Calculated properties

antimony trifluoride (No. 40), P = 2 GPa by HSE06+D3 → calculated band gap 5.68 eV; vs measured: SbF3 (Ama2) at ambient pressure: optical gap 4.3 eV (UV-vis-NIR absorption edge)
Pb4SnSTe4 (No. 166) by optB88-vdW → calculated band gap 0.49 eV
HfNi2Si2 (No. 139) by vdW-DF2 → calculated band gap 0.00 eV
Co2P2O7 (C2/m) by HSE06 hybrid DFT → calculated band gap 4.45 eV
LiAgGa2S4 (No. 82), using the LiAgGa2Se4 cell parameters by DD-RSH-CAM → calculated band gap 3.29 eV
η-AuSn4 (No. 68), uniaxial strain ε = +1.5% along [100] by HSE06 hybrid DFT → calculated band gap 0.00 eV
Cd2ZnTe3 (P3m1) by AM05 → calculated band gap 0.69 eV
iron chromium sulfide (No. 12), under biaxial strain of -1.6% in the (001) plane by HSE06 hybrid DFT → calculated band gap 0.00 eV